With PET-OMat-S (machine-learned potential), we obtain for BeHg$_{2}$ZnTe$_{4}$ (R3m) a Hill shear modulus of 17.65 GPa, an isotropic Young's modulus in the Voigt–Reuss–Hill (VRH) scheme of 46.06 GPa, a second-order elastic constant C$_{11}$ of 60.74 GPa, a second-order elastic constant C$_{12}$ of 24.96 GPa, a second-order elastic constant C$_{13}$ of 25.63 GPa and a second-order elastic constant C$_{33}$ of 83.64 GPa.

With hybrid DFT (HSE06), we obtain for Ti$_{2}$RuSi$_{2}$ (Immm) (+0.8% biaxial strain in the (001) plane) a calculated band gap E$_{g}$ of 0.00 eV.

Calculations on Fr$_{2}$TlInI$_{3}$Br (Pm) with DFT-PBEsol yield an enthalpy of formation of -1.15 eV/atom.

With hybrid DFT (HSE06), we obtain for BaCaZn$_{2}$Ga$_{2}$ (P-3m1) a second-order elastic constant C$_{33}$ of 66.70 GPa, a second-order elastic constant C$_{44}$ of 23.31 GPa, a Poisson's ratio ν$_{H}$ in the Hill approximation of 0.198, a longitudinal sound velocity v$_{l}$ (polycrystalline) of 4.101 km s⁻¹, an aggregate shear-wave velocity V$_{S}$ of 2.516 km s⁻¹ and a θ$_{D}$ from elastic constants of 283.2 K.

Calculations on PdNi2In (P4/mmm) with rMS-RPBEl yield a V/N of 13.9 A^3/atom.

With LAK, we obtain for SrPdSb (P-6m2) an enthalpy of formation of -0.94 eV/atom.

Calculations on K$_{2}$TlCl$_{3}$ (Immm) (+1.5% biaxial strain in the (100) plane) with DFT (LDA) yield a V/N of 29.3 A^3/atom.

Calculations on NbMoN$_{2}$ (Pnnm) with PET-MAD-S 1.6 (machine-learned potential) yield an enthalpy of formation of -0.87 eV/atom.

With SevenNet-l3i5 (machine-learned potential), we obtain for Hf$_{3}$Ru$_{2}$Pd (P4/mmm) a K$_{0}$ of 172 GPa.

With r²SCANh, we obtain for Y$_{4}$GeO$_{8}$ (C2/m) a calculated minimum vertical band gap of 4.500 eV.

When ZnSnSb2 (I-42d) is measured, the band gap is 0.4 eV (chalcopyrite). Calculations on ZnSnSb$_{2}$ (I-42d) with HISS yield a calculated band gap E$_{g}$ of 0.89 eV.

Calculations on HfCu$_{2}$ (P6/mmm) (+2.25% biaxial strain in the (0001) plane, other dimensions held) with hybrid DFT (HSE06) yield a calculated band gap E$_{g}$ of 0.00 eV.

With DFT-PBEsol, we obtain for CsYS$_{2}$ (P6$_{3}$/mmc) a V/N of 27.9 A^3/atom.

Calculations on Y$_{2}$GaN$_{3}$ (Immm) with DFT-PBEsol yield a V/N of 12.9 A^3/atom.

Calculations on HfZr$_{5}$As$_{8}$ (I-4) with PET-OMAD-S (machine-learned potential) yield a K$_{0}$ of 122 GPa.

Calculations on Mg5Pd (P-62m) with HSE03 yield a softest optical mode frequency at q = 0 (negative if unstable) of 79.33 cm^-1.

With DFT (LDA), we obtain for InAl$_{2}$Sb$_{3}$ (Imm2) a harmonic mean of the directional hole effective masses of 0.134 m_e.

With GFN1-xTB (tight binding), we obtain for Al3P2As (C222) a Hill shear modulus of 35.15 GPa, an isotropic Young's modulus in the Voigt–Reuss–Hill (VRH) scheme of 90.20 GPa, a Poisson's ratio ν$_{H}$ in the Hill approximation of 0.283, a Vickers hardness H$_{V}$ from an empirical formula of 5.308 GPa, a longitudinal sound velocity v$_{l}$ (polycrystalline) of 6.426 km s⁻¹ and an aggregate shear-wave velocity V$_{S}$ of 3.535 km s⁻¹.

Experimentally, unstrained NbS (P63/mmc) has a volume of 15.42 Å³/atom (diffraction). Calculations on NiAs-type NbS (+1% uniaxial strain along [1-100]) with DFT-PBEsol yield a V/N of 15.2 A^3/atom.

With vdW-DF3-opt1, we obtain for Cs$_{2}$KOBr (P4/mmm) a calculated minimum vertical band gap of 0.334 eV.

With hybrid DFT (HSE06), we obtain for CaAl$_{3}$Zn (I4mm) a calculated band gap E$_{g}$ of 0.00 eV.

Calculations on Ti$_{4}$TaCu$_{3}$ (P4/mmm) with DFT-PBEsol (remark: without LO-TO splitting) yield a top zone-centre optical mode of 236 cm^-1.

Calculations on Al3PBi2 (P3m1) with r²SCAN+D3(BJ)-ATM yield a V/N of 27.6 A^3/atom.

Calculations on Mg$_{4}$NbO$_{5}$ (I4/m) with MACE-MPA-0 (machine-learned potential) yield an enthalpy of formation of -2.40 eV/atom.